Task: estimate the r2SCAN-L result for a lead atom occupying a bismuth lattice site in trigonal PdSn₆Bi₂ [P31m, trigonal] (site fraction 1/6) (remark: doubtful: it includes the strain energy of another functional's geometry).
Answer: substitutional energy -0.1 eV

Q: What does r2SCAN+SOC give for the (1 1 0) surface of tetragonal TiRu₅Si₄ [P4/mmm, tetragonal] (slab thickness = 8.3 Å)?
A: The density of states within about 0.2 eV of the Fermi energy is 0.396 states/eV per atom.

Task: estimate the r2SCAN result for Tl substituting for Cd (site 1 of 5) in Cd5STe4 [Cm] (1 in 15) (remark: doubtful).
Answer: total spin moment per cell 0.111 Bohr magnetons and largest single-site spin moment (m_max) 0.019 Bohr magnetons

Task: estimate the r2SCAN result for an antimony atom occupying a phosphorus lattice site (site 4 of 4) in orthorhombic In₂GaP₃ [Pmm2, orthorhombic] (site fraction 1/12).
Answer: substitutional energy 0.9 eV

Q: What does LAK give for a 2D sheet of rhombohedral SrBi₂O₄ [R3̄m, rhombohedral] (2L)?
A: The conduction band minimum below the vacuum level is 1.9 eV.

Task: estimate the r2SCAN result for the (101̄0) surface of rhombohedral Ti₂Pt₃Cu₃ [R32, rhombohedral] (slab thickness = 10.1 Å).
Answer: electron work function 4.4 eV

Q: What does vdW-DF give for a tungsten atom occupying a niobium lattice site (site 3 of 4) in orthorhombic Ta₃Nb₅P₈ [Amm2, orthorhombic] (site fraction 1/10) (remark: doubtful: it includes the strain energy of another functional's geometry)?
A: The substitutional energy is 1.2 eV.

Task: estimate the SevenNet-l3i5 (machine-learned potential) result for tetragonal Mg₄Sc₃Ag [P4/mmm, tetragonal].
Answer: elastic constant C44 35.34 GPa, Poisson's ratio (Voigt–Reuss–Hill average) 0.356, polycrystalline longitudinal sound velocity 4.787 km/s, vt (polycrystal) 2.263 km/s and Debye temperature ΘD from the average sound velocity 270.8 K

Task: estimate the LDA result for a sulfur atom occupying a carbon lattice site in 211 MAX phase V₂AlC (site fraction 1/8).
Answer: density of states within about 0.4 eV of the Fermi energy 0.606 states/eV per atom

Q: What does r2SCAN give for a neutral vacancy on the iodine sublattice (next to 3 In, 1 Rb and 2 Tl) in monoclinic RbTlIn₂I₄ [P2/m, monoclinic] (periodic cell with 32 atoms)?
A: The computed width of the largest electronic gap close to EF is 1.331 eV and the computed HOMO-LUMO gap is 0.626 eV.

Task: estimate the r2SCAN result for the (100) surface of CdZn2SeTe2 [I-4m2] (6.4 Å film).
Answer: ionization potential 5.4 eV

Task: estimate the r2SCAN+SOC result for the (0001) surface of D019 Ni₃In (slab thickness = 4.2 Å).
Answer: specific surface energy 1.5 J m-2

Q: What does LDA give for the (001) surface of LaScO3 [P21/m] (6.4 Å film)?
A: The computed band gap is 3.4 eV.
As measured, bulk LaScO3 (Pnma) has a band gap of 6.0 eV (onset of optical conductivity).

Q: What does r2SCAN give for Ta2VRh3Ni6 [C2/m]?
A: The bulk modulus B is 249 GPa.

Task: estimate the SCAN result for calcite LuBO₃.
Answer: computed band gap 5.6 eV

Q: What does optB86b-vdW give for neutral sulfur on the tungsten site (6-fold site) in a sheet of WSTe (periodic cell with 36 atoms)?
A: The conduction band minimum below the vacuum level is 4.4 eV.

Q: What does r2SCAN+SOC give for trigonal Pd₇SeTe₈ [P3m1, trigonal] (close dopant pair) (remark: doubtful: it includes the strain energy of another functional's geometry)?
A: The pairwise interaction energy ΔE_int (positive = repulsive) is -0.247 eV.

Q: What does rev-vdW-DF2 give for Mg2LaPt [Cmcm]?
A: The density of states within about 0.2 eV of the Fermi energy is 0.548 states/eV per atom.

Task: estimate the r2SCAN result for a film, in (112̄0) orientation, of RuCu (~8 Å thick, outermost Ru replaced by Co) (remark: doubtful).
Answer: electron work function 4.4 eV

Task: estimate the v2-sregTM result for Ca4AuSnN2 [Amm2].
Answer: computed band gap 0.0 eV

Task: estimate the MS-B86bl result for the (0 0 1) surface of monoclinic LaAs₂ [P2₁/c, monoclinic] (slab thickness = 15.2 Å).
Answer: ionization potential 3.4 eV

Q: What does r2SCAN give for the (10-10) surface of Cs5CuAs2 [R-3m] (8.8 Å film)?
A: The computed band gap is 0.0 eV.

Q: What does r2SCAN+D3(BJ) give for monoclinic InAl₄GaSe₅S [Cm, monoclinic]?
A: The mass density is 3.984 g/cm^3, the average distance from each atom to its closest neighbor is 2.410 Å, the a-axis lattice constant is 16.46 Å, the length of lattice vector b is 3.761 Å, the length of lattice vector c is 11.95 Å and the angle β between the conventional lattice vectors a and c is 125.8 deg.

Task: estimate the HLE16 result for the (100) surface of CuIrS2 [C2/m] (11.7 Å film).
Answer: conduction band minimum below the vacuum level 3.8 eV